First-principles data

compound & symmetry & case & method & remark & result & measured \\
\hline
trigonal Zn2Be2SeSTe2 & P3m1 & - & HSE06 & - & theoretical band gap 1.89 eV & - \\
Hf2TiNb2N5 & R3m & - & PET-OMat-S (machine-learned potential) & - & lowest optical phonon at the zone centre (negative if imaginary) 77.05 cm⁻¹ & - \\
HgBe3S2Se2 & Pmm2 & -1% biaxial strain in the (010) plane & PBEsol & doubtful & hole mass (harmonic mean over directions) 0.630 m_e & - \\
cubic In4P3N & P-43m & - & PET-OMAD-S (machine-learned potential) & - & formation energy -0.07 eV per atom & - \\
α-germanium telluride & - & - & r2SCAN & - & volume 27.7 Å³ per atom & GeTe (Fm-3m): volume = 27.27 Å³/atom (diffraction) \\
rutile germanium dioxide & - & - & PW91 & - & volume 9.8 Å³ per atom & volume = 9.26 Å³/atom (diffraction) \\
willemite-II silicon nitride & I-43d & biaxially strained by +3% in the (001) plane, cell otherwise fixed & GFN1-xTB (tight binding) & - & energy relative to the unstrained cell 26.59 meV/atom; mean in-plane stress, positive in tension 12.84 GPa & - \\
alpha-pentatantalum trisilicide & - & - & WC & - & density of states within about 0.4 eV of the Fermi level 0.361 states/eV per atom & - \\